TlCu3Ni3Ga(P2O7)4 (space group P1) was studied in r²SCAN+U, where its V/N equals 11 Å^3/atom.
As3HMo3Na4 (space group P21/m) (ISPIN = 1) was studied in r²SCAN+rVV10, where its V/N equals 19 Å^3/atom.
Within r²SCAN+rVV10, B8O2RbSc4Ta (space group R-3m) is found to have a V/N of 11 Å^3/atom.
Within r²SCAN, Bi7InPd4 (space group P-43m) is found to have a V/N of 26 Å^3/atom.
AsO3Tl3 (space group R3m) was studied in r²SCAN+rVV10, where its V/N equals 20 Å^3/atom.
Mo2BC (space group Cmcm) was studied in r²SCAN, where its V/N equals 10 Å^3/atom.
C4Pb3Zr6 (space group P-6m2) was studied in r²SCAN, where its V/N equals 18 Å^3/atom.
Cs2O13Ti6 (space group C2/m) (ISPIN = 1) was studied in HSE, where its V/N equals 13 Å^3/atom.
Within r²SCAN, AlCo6Fe5 (space group Immm) is found to have a V/N of 11 Å^3/atom.
B4InO6 (space group R-3) was studied in r²SCAN, where its V/N equals 12 Å^3/atom.
Within r²SCAN+rVV10, H6Na2O6Pt (space group P-3) is found to have a V/N of 9 Å^3/atom. Experiment gives H6Na2O6Pt (P-3) a volume of 9.33 Å³/atom (diffraction).
In2RhSn (space group P42/mnm) was studied in r²SCAN+rVV10, where its V/N equals 22 Å^3/atom.
CaLi2N4NaPSr (space group P21) was studied in HSE, where its V/N equals 13 Å^3/atom.
Within r²SCAN, MgNiSi (space group P4/nmm) is found to have a V/N of 15 Å^3/atom.
Within r²SCAN+rVV10, As5Mg2Sn2Tl (space group C2221) is found to have a V/N of 28 Å^3/atom.
Within r²SCAN, CuLiS4SiZn (space group I-4) is found to have a V/N of 18 Å^3/atom.
S2Te (space group P-3) was studied in r²SCAN+rVV10, where its V/N equals 26 Å^3/atom.
Within r²SCAN+rVV10, CrW2Mo2O15 (space group P-1) is found to have a V/N of 13 Å^3/atom.
Within r²SCAN+U, LiMoO2 (space group Pmmn) is found to have a V/N of 10 Å^3/atom.
Sr3Te2Br2 (space group I213) was studied in r²SCAN+rVV10, where its V/N equals 34 Å^3/atom.
In6Ir4Rb (space group P-6m2) was studied in r²SCAN+rVV10, where its V/N equals 21 Å^3/atom.
CuGaS3SeSn (space group Pc) was studied in HSE, where its V/N equals 24 Å^3/atom.
Within r²SCAN, CsSi16Te4Zr22 (space group Cmmm) is found to have a V/N of 21 Å^3/atom.
Within r²SCAN, O8Sr2Ti2Zr (space group C2) is found to have a V/N of 13 Å^3/atom.
Within r²SCAN, Hf4Zr2Sn3N4 (space group P3m1) is found to have a V/N of 16 Å^3/atom.
Bi8S3 (space group R-3m) was studied in r²SCAN+rVV10, where its V/N equals 31 Å^3/atom.
Within HSEsol, ordered Sn0.75Ge0.25Se (space group Pmc21) is found to have a V/N of 25 Å^3/atom.
Within r²SCAN, C5N4Np4Zr5 (space group I4/mmm) is found to have a V/N of 14 Å^3/atom.
Within r²SCAN, O19Ti10 (space group P-1) is found to have a V/N of 10 Å^3/atom.
Within r²SCAN, KCu3Rh6O12 (space group P-62m) is found to have a V/N of 13 Å^3/atom.
Within r²SCAN+rVV10, AsTe2ThY (space group P21/m) is found to have a V/N of 33 Å^3/atom.
Within GGA-PBEsol, Al6W (space group Cmcm) is found to have a V/N of 17 Å^3/atom.